| formula | space group | system | theory | remark | result | observed |
|---|---|---|---|---|---|---|
| Mg₃SnZr₂O₉ | Cmmm | at 12 gigapascals | PBEsol | - | atomic volume 12.2 A^3/atom | - |
| In₄PSb₂As | Pm | - | MACE-MPA-0 (machine-learned potential) | - | E_form -0.16 eV/atom | - |
| Eu₂GeS₄ | P2₁ | - | PBE+U | - | lattice parameter a 6.736 angstrom; b 6.888 angstrom; lattice constant c 8.154 angstrom; angle between the a and c axes of the conventional cell 107.9 degrees | a = 6.639, b = 6.674, c = 8.146 Å (single crystal, 298 K, single-crystal X-ray diffraction, on the paper's own axes) |
| Fe₃PtNi₄ | P4/mmm | - | PBEsol | - | atomic volume 11.4 A^3/atom | - |
| ScCu₂InO₄ | P3̄m1 | - | MACE-MPA-0 (machine-learned potential) | - | E_form -1.89 eV/atom | - |
| rock-salt zirconium nitride | Fm3̄m | - | LDA | - | density of states within about 0.2 eV of the Fermi energy 0.323 states/eV per atom; mean magnitude of the group velocity on the Fermi surface 10.42 10⁵ m/s | - |
| Ti₃Hg | Pm3̄m | - | revPBE | - | density of states within about 0.2 eV of the Fermi energy 1.230 states/eV per atom; mean magnitude of the group velocity on the Fermi surface 2.217 10⁵ m/s | - |
| Cd₃F₂Br₄ | I4/mmm | +2.4% equibiaxial strain in (001), other strain components zero | PBEsol | without LO-TO splitting | highest phonon wavenumber at q = 0 (without LO–TO splitting) 469 cm⁻¹ | - |
| CdHfSi₂O₇ | C2 | biaxial ε_∥ = -2.4%, (100) plane | PBE | - | hole conductivity effective mass (directional harmonic mean) 1.895 m0 | - |
| La₂NiO₄ | I4/mmm | - | PBEsol | - | net magnetic moment μ 0.07 μ_B/atom | - |
| PbGe | F4̄3m | constrained to the SnGe lattice | PBEsol | - | DOS at E_F 0.126 states/eV per atom | - |
| Ga₄PAsSb₂ | Cm | - | PBE | - | shortest center-to-vertex distance in the P coordination polyhedron 2.404 angstrom; longest center-to-vertex distance in the P coordination polyhedron 2.472 angstrom | - |
| Ru₂Al₉ | P2₁/c | - | PBE | - | lattice parameter a 6.338 angstrom; b 6.519 angstrom; lattice constant c 8.831 angstrom; calculated density 4.071 g/cc; mean nearest-neighbor separation 2.522 angstrom; angle between the a and c axes of the conventional cell 95.83 degrees | - |
| WAg | Cmmm | - | LDA | - | density of states within about 0.2 eV of the Fermi energy 0.617 states/eV per atom; mean magnitude of the group velocity on the Fermi surface 5.992 10⁵ m/s | - |
| nickeline (NiAs) | P63/mmc | at 2.5 GPa | PET-OMat-S (machine-learned potential) | - | atomic volume 14.1 A^3/atom | NiAs (P63/mmc) at ambient pressure: volume = 14.07 Å³/atom (diffraction) |
| NbZrS₂Te₂ | - | two-dimensional (2D) nanosheet, in-plane strain: +1.2%, biaxial | r2SCAN | - | density of states within about 0.2 eV of the Fermi energy 0.569 states/eV per atom; energy relative to the unstrained structure 2.395 meV atom⁻¹; average in-plane stress (tensile positive) 0.881 N/m | - |
| ordered Ge₀.₉₃₇₅Si₀.₀₆₂₅ | Pm | at 3 gigapascals | PBEsol | - | longest center-to-vertex distance in the Si coordination polyhedron 2.400 angstrom; change in cell volume -3.828 % | - |
| CoAg₃Cu₂ | P4mm | at 3 gigapascals | PBE | - | change in cell volume -2.451 % | - |
| Ag₃BrI₂ | P3̄m1 | - | PBE | - | bulk modulus B_0 36 GPa | - |
| ordered Cu₂Sb₀.₂₅As₀.₇₅ | Amm2 | biaxial ε_∥ = +1%, (010) plane | PBE | - | density of states within about 0.4 eV of the Fermi energy 0.334 states/eV per atom; energy relative to the unstrained structure 1.354 meV atom⁻¹; average in-plane normal stress (+ tensile, − compressive) 1.406 GPa | - |
| ZrSn₃S₈ | C2/m | - | MACE-MPA-0+D3(BJ) (machine-learned potential) | - | atomic volume 22.2 A^3/atom | - |
| NiBr2 | R-3m | +1.6% biaxial strain in the (0001) plane | PBE+D3(BJ) | - | frequency of the lowest Γ-point optical mode (negative values denote imaginary frequencies) 102.2 cm⁻¹ | - |
| ordered PdGe₀.₅Si₀.₅ | Pmc2₁ | [001], [100] shear strain component = +5.4% | PBE+SOC | - | density of states within about 0.2 eV of the Fermi energy 0.286 states/eV per atom | - |
| hercynite (iron aluminate) | - | biaxial ε_∥ = +1.5%, (001) plane | PET-OMat-S (machine-learned potential) | - | atomic volume 10.1 A^3/atom | unstrained FeAl2O4 (Fd-3m): volume = 9.69 Å³/atom (diffraction) |
| K₆IrCrF₁₂ | R3̄m | at 8 gigapascals | PBE | - | change in cell volume -13.48 % | - |
| W₃S₄Se₂ | - | two-dimensional (2D) nanosheet | WC | - | theoretical E_g (direct) 1.865 eV | - |
| NbWAl₂N₄ | P3m1 | - | PET-MAD-S 1.6 (machine-learned potential) | - | frequency of the lowest Γ-point optical mode (negative values denote imaginary frequencies) 49.96 cm⁻¹ | - |
| Co₂TiAg | Pmm2 | constrained to the Co₂NiAg lattice | optB88-vdW | - | net magnetic moment μ 0.20 μ_B/atom | - |
| zinc tin arsenide (ZnSnAs₂) | R3m | - | LDA | - | aggregate shear-wave velocity V_S 2.234 km/s; Debye temperature from elastic wave velocities 254.7 K | ZnSnAs2 (I-42d): transverse speed of sound = 2.49 km/s; ZnSnAs2 (chalcopyrite, I-42d): Debye temperature = 271 K |
| InGa₂Al₃As₆ | P31m | - | r2SCAN | - | calculated density 4.588 g/cc; mean nearest-neighbor separation 2.469 angstrom; lattice parameter a 7.016 angstrom; lattice constant c 6.662 angstrom; mean distance between the arsenic site and the 4 closest atoms 2.488 angstrom | - |
| NaBaCeAsO₆ | F4̄3m | - | PBEsol | - | ε_s 37.0 | - |
| ordered AlP₀.₅As₀.₅ | F4̄3m | - | PBEsol | - | E_form -0.50 eV/atom | - |